Task: estimate the DFT-PBE result for BaCoSO [Cmcm] (spins ferromagnetic).
Answer: density of states within about 0.4 eV of the Fermi level 0.606 states/eV per atom, spin polarisation near the Fermi level -61.72 % and largest spin moment on one atom 2.291 μB
When BaCoSO (Cmcm) is measured, the ordered moment is 2.75 μB (for Co, at 3.5 K, by neutron diffraction, on a powder).

Q: What does DFT-r2SCAN give for SiMo4Ge7 [Pm]?
A: The density of states within about 0.4 eV of the Fermi level is 0.134 states/eV per atom.

Task: estimate the DFT-PBE result for YFe3 [R-3m, No. 166] ((0001)-plane biaxial strain: +1.6%, cell clamped out of plane).
Answer: density of states within about 0.4 eV of the Fermi level 0.998 states/eV per atom, spin polarisation near the Fermi level -26.43 %, largest spin moment on one atom 2.308 μB, energy relative to the unstrained cell 4.316 meV/atom and mean in-plane stress, positive in tension 2.938 GPa
In the lab, unstrained YFe3 (R-3m) shows an ordered moment of 1.77 μB (polycrystal, for Fe, 2 K, mean over Fe sites).

Task: estimate the vdW-DF-cx result for NbW4GeSi9 [I4mm].
Answer: density of states within about 0.4 eV of the Fermi level 0.201 states/eV per atom

Task: estimate the DFT-PBE result for ZrPt3Se8 [C2/m, No. 12].
Answer: density of states within about 0.4 eV of the Fermi level 0.251 states/eV per atom

Q: What does rev-vdW-DF2 give for Ga3As2Sb [P2/m, No. 10]?
A: The density of states within about 0.4 eV of the Fermi level is 0.478 states/eV per atom.

Task: estimate the DFT-r2SCAN result for SrLaAuSi3 [Amm2, No. 38] (remark: doubtful).
Answer: density of states within about 0.4 eV of the Fermi level 0.365 states/eV per atom

Q: What does DFT-PBE give for Au2CuSn3 [P6_3/mmc, No. 194] ((0001)-plane biaxial strain: -2.25%, cell clamped out of plane)?
A: The density of states within about 0.4 eV of the Fermi level is 0.327 states/eV per atom.

Task: estimate the DFT-PBE result for HfGeSi4P8 [I-4, No. 82].
Answer: density of states within about 0.4 eV of the Fermi level 0.247 states/eV per atom

Q: What does DFT-PBE give for HfMoCN [Pm] (+0.5% biaxial strain in the (001) plane)?
A: The density of states within about 0.4 eV of the Fermi level is 0.349 states/eV per atom.

Task: estimate the DFT-PBEsol result for Sr3Ir2O7 [Ccce] (-1% uniaxial strain along [100]) (remark: doubtful).
Answer: density of states within about 0.4 eV of the Fermi level 0.512 states/eV per atom

Task: estimate the DFT (LDA) result for CuO (copper(II) oxide) [R-3m, No. 166] (with the lattice vectors of NiO).
Answer: density of states within about 0.4 eV of the Fermi level 0.640 states/eV per atom and highest zone-centre vibration of the computed cell 467.1 cm⁻¹